Computed values

Compound; Symmetry; experiment; Method; Result
tetragonal NiPS; P4_12_12, tetragonal; -; HSE; computed Eg^dir 2.03 eV
monoclinic La4Co4O11; Pm, monoclinic; -; r²SCAN+U; magnetic moment 0.00 μB per atom
monoclinic NaNi2O4; P2_1/m, monoclinic; -; r²SCAN; E_f -1.27 eV/atom
monoclinic LiMnP2O7; C2, monoclinic; -; r²SCAN+U; "max. atomic moment 3.33 Bohr magnetons; magnetisation μ0M 0.00 T; lowest energy among non-FM spin configurations, referenced to FM -1 meV per magnetic atom"
monoclinic FrAsS2; Cc, monoclinic; -; HSE; computed Eg^dir 3.50 eV
orthorhombic LaGd3Mg2Ni3; Amm2, orthorhombic; -; r²SCAN; "mass density 6.65 g/cm3; cohesive energy per atom 3.94 eV/atom; electronic DOS g(EF) 0.737 per eV per atom"
Sr6NiZn3; Immm; -; r²SCAN; V/N 33.6 Å³/atom
hexagonal Mn2Be3Ge; P6_3/mmc, hexagonal; -; r²SCAN; computed electronic band gap 0.00 eV
monoclinic KTcBr5; C2/m, monoclinic; -; r²SCAN+rVV10; E_f -0.91 eV/atom
cubic K2CrReO6; Fm-3m, cubic; -; r²SCAN+U; E_f -2.11 eV/atom
monoclinic Cs3Ag2AuBi2; C2/m, monoclinic; -; GGA-PBE; "mass density 6.28 g/cm3; ΔE vs. competing phases 1 meV/atom; cohesive energy per atom 2.24 eV/atom"
monoclinic LiSrAlP2; P2_1/c, monoclinic; -; GGA-PBE; magnetic moment 0.00 μB per atom
monoclinic dilithium molybdate; C2/c, monoclinic; -; HSE; computed electronic band gap 5.87 eV
trigonal CsAcMo2O8; P-3m1, trigonal; -; HSE; "computed Eg^dir 6.04 eV; mass density 4.03 g/cm3"
tetragonal Cs2LiLaSb2; P-4m2, tetragonal; -; HISS; "computed bandgap energy Eg from HISS 2.14 eV; computed difference between the lowest direct and fundamental band gaps (E_dir − Eg) in HISS 0.18 eV"
CsSbS2; Pbcn; -; r²SCAN+rVV10; magnetic moment 0.00 μB per atom
antifluorite K2O; Fm-3m; volume 22.22 Å³/atom (diffraction); GGA-PBE; V/N 22.6 Å³/atom
hexagonal Zr3V2ZnSb3; P6_3/mcm, hexagonal; -; GGA-PBE; "mass density 7.73 g/cm3; ΔE vs. competing phases 137 meV/atom; cohesive energy per atom 4.67 eV/atom; electronic DOS g(EF) 0.85 per eV per atom"
TmMn2Ge; Cmcm; -; r²SCAN; "mass density 8.03 g/cm3; ΔE vs. competing phases 21 meV/atom; electronic DOS g(EF) 0.54 per eV per atom"
orthorhombic Ba5Ga4Se10; Fmm2, orthorhombic; -; r²SCAN+rVV10; magnetic moment 0.00 μB per atom
tetragonal MnZnGe; P4/nmm, tetragonal; -; r²SCAN; V/N 15.8 Å³/atom
chalcopyrite LISe; -; LiInSe2 (orthorhombic, Pna21): density 4.47 g/cm³; r²SCAN+rVV10; "mass density 4.49 g/cm3; ΔE vs. competing phases -55 meV/atom; cohesive energy per atom 3.44 eV/atom"
cubic cesium hexachlorotantalate(V); F-43m, cubic; -; r²SCAN; "mass density 3.14 g/cm3; ΔE vs. competing phases 12 meV/atom; cohesive energy per atom 3.90 eV/atom"
rhombohedral RbNaO; R-3m, rhombohedral; -; r²SCAN+rVV10; V/N 20.8 Å³/atom